FeMgO4Si olivine by r2SCAN+U -> C44 52.4 GPa, C55 76.9 GPa, C66 62.3 GPa
GaZr (Cmcm, #63) by r²SCAN -> cell volume per atom 19 Å3/atom; vs experiment: GaZr (I41/amd): volume 19.20 Å³/atom (diffraction)
Ba2CaMg2O16Si4Sr3 (P3m1, #156) by r2SCAN shifted to the HSE06 gap -> n(0) 1.75, ion-clamped dielectric constant 3.05, n(589 nm) 1.76, static electronic birefringence 0.036, optical birefringence at 589 nm 0.037, Abbe number Vd 60
VSbO2 (C2/m) by HSE -> size of the largest magnetic moment inside any vanadium atomic sphere 1.64 μ_B
LaCo3Si2 (P6/mmm) by r²SCAN (remark: metallic, and in good metals electrons carry most of the heat) -> bulk-to-shear modulus ratio 1.67, speed of sound (longitudinal) 6.39 km s⁻¹, transverse wave speed cT 3.69 km s⁻¹, average sound velocity 4.09 km s⁻¹, Debye temperature 503 K, amorphous limit of the lattice thermal conductivity 1.3 W m⁻¹ K⁻¹
CaGaPd2 (R-3m, #166) by r²SCAN -> colour parameter L* 75, colour parameter a* -2, b* coordinate in CIELAB colour space -3, C*ab 3
B2Fe2Tm (I4/mmm, #139) by r²SCAN -> rigidity modulus 101 GPa, elastic modulus (E) 257 GPa, Poisson's ratio 0.27, D_calc 8.97 g/cm3, modulus of hydrostatic compression 182 GPa, Ranganathan–Ostoja-Starzewski anisotropy index 3.1
Al2Cu2Hf2NiPt (P-4m2, #115) by r²SCAN -> N_5d(EF) of Hf in states/(eV·Hf atom) 0.62, N_3d(EF) of Ni in states/(eV·Ni atom) 0.36, N_5d(EF) of Pt in states/(eV·Pt atom) 0.22, N_3d(EF) of Cu in states/(eV·Cu atom) 0.14, N_3p(EF) of Al in states/(eV·Al atom) 0.25
Hf2PdRuSb2 (I-42d, #122) by r²SCAN -> energy above hull (E_hull) 0.0 meV per atom, atomization energy per atom 5.52 eV atom⁻¹, D_calc 10.74 g/cm3, formation energy with SOC -0.818 eV atom⁻¹
Cl6NaScV (P-31c, #163) by r2SCAN+U shifted to the HSE06 gap -> no(589 nm) 1.83, refractive index at 589 nm for light polarized along c 1.78
KLa5Te8 (I-4, #82) by r2SCAN+rVV10 -> cell volume per atom 33 Å3/atom
Sr2CoO4 (I4/mmm) by r2SCAN+U -> unscreened Drude plasma energy 2.45 eV, smallest eigenvalue of the unscreened plasma frequency tensor 0.69 eV, position of the lowest plasmon resonance 1.22 eV, energy width of the transparent range above the plasmon 0.00 eV, αs (opaque sample) 69 %, daylight transmittance of a 10 nm film 50 %
AuGeTb (P63mc, #186) by r²SCAN -> reflectivity at 450 nm 58 %, reflectivity at 550 nm 65 %, reflectivity at 633 nm 61 %, reflectivity at 650 nm 60 %
Ni3V (Pmmn, #59) by r²SCAN -> first-neighbor distance r(Ni–Ni) 2.45 Å, minimum V–Ni interatomic distance 2.46 Å
germanium ditelluride (Fdd2, #43) by r2SCAN+rVV10 -> 4s orbital population per Ge atom (occupied states) 1.4, occupied Ge 4s band center relative to the valence band maximum -9.18 eV, 4p orbital population per Ge atom (occupied states) 2.5, 5s orbital population per Te atom (occupied states) 1.8, occupied Te 5s band center relative to the valence band maximum -10.57 eV, 5p orbital population per Te atom (occupied states) 4.2
Cl6KNaNp (P-31c, #163) by r2SCAN+U -> average Bader volume of K 22.6 Å³, average Bader volume of Na 9.3 Å³, average Bader volume of Np 18.4 Å³, average Bader volume of Cl 37.2 Å³
AlCaIr (Pbcm, #57) by r²SCAN -> cell volume per atom 20 Å3/atom
Sr2FeTiO6 (P4/mmm) by r2SCAN+U -> C11 315 GPa, C12 106 GPa, C13 108 GPa, C33 306 GPa, C44 116 GPa, C66 116 GPa
AsGe3Te6 (P21/m, #11) by r2SCAN+rVV10 -> C11 42.7 GPa, C12 28.6 GPa, C13 19.4 GPa, C22 72.6 GPa, C23 16.4 GPa, C33 31.4 GPa
GdMoN3 (C2/c, #15) by r²SCAN -> energy above hull (E_hull) 0.0 meV per atom, atomization energy per atom 5.88 eV atom⁻¹, D_calc 6.53 g/cm3
HfMn9Zr2 (P3m1, #156) by r²SCAN -> computed bandgap 0.0 eV
Ca2Mn3O12Sr2Ti (Pm, #6) by r2SCAN+U -> K0 188 GPa
FeIr9Ta2 (P4/mmm, #123) by r²SCAN -> maximum integrated spin magnetization within an atomic sphere 3.38 μ_B
Cl2CsLaTe (Cmcm, #63) by r2SCAN+rVV10 -> La NQCC (absolute value) 73.9 MHz, highest ν_NQR(La) 15.8 MHz, electric field gradient Vzz at Te -13.4 ×10²¹ V/m², Te-site field-gradient asymmetry parameter 0.01, electric field gradient Vzz at Cl 1.92 ×10²¹ V/m², Cl-site field-gradient asymmetry parameter 0.18
Au2BaIn2 (I4/mmm, #139) by r²SCAN -> 5p orbital population per In atom (occupied states) 2.3, occupied In 5p band center relative to the Fermi level -3.00 eV
BaGa3Ru (Cm, #8) by r²SCAN -> 5p orbital population per Ba atom (occupied states) 5.9, occupied Ba 5p band center relative to the Fermi level -13.86 eV, 4d orbital population per Ru atom (occupied states) 7.5, occupied Ru 4d band center relative to the Fermi level -2.41 eV, 4s orbital population per Ga atom (occupied states) 1.3, occupied Ga 4s band center relative to the Fermi level -6.27 eV
CdClO15Rb4V5 (P4, #75) by r²SCAN -> electron effective mass 16.00 m_0
C15H20N2O2 (C2, #5) by r2SCAN+rVV10 shifted to the HSE06 gap -> refractive index for 589 nm light polarised parallel to the b-axis 1.66, index of refraction at 47° to the a-axis for a wavelength of 589 nm 1.77, refractive index at 23° from [001] at a wavelength of 589 nm 1.80
F2HgNi (Fdd2, #43) by r2SCAN+U -> minimum Ni–F interatomic distance 1.94 Å, minimum Hg–Ni interatomic distance 2.68 Å
EuMg2Si2 (I4/mmm, #139) by r²SCAN -> C_abs/V of a small sphere in water (400–700 nm) 13 μm²/μm³, C_abs/V of a small sphere in water (700–1350 nm) 7.5 μm²/μm³
La2YRhO6 (P21/c) by r²SCAN -> 5d orbital population per La atom (occupied states) 1.1, occupied La 5d band center relative to the valence band maximum -3.77 eV, 4f orbital population per La atom (occupied states) 0.2, occupied La 4f band center relative to the valence band maximum -2.78 eV, 4d orbital population per Y atom (occupied states) 1.2, occupied Y 4d band center relative to the valence band maximum -3.84 eV
InSr (Pmma, #51) by r²SCAN -> electric field gradient Vzz at Sr -1.23 ×10²¹ V/m², Sr-site field-gradient asymmetry parameter 0.43, Sr NQCC (absolute value) 9.07 MHz, highest ν_NQR(Sr) 1.49 MHz, electric field gradient Vzz at In -2.38 ×10²¹ V/m², In-site field-gradient asymmetry parameter 0.44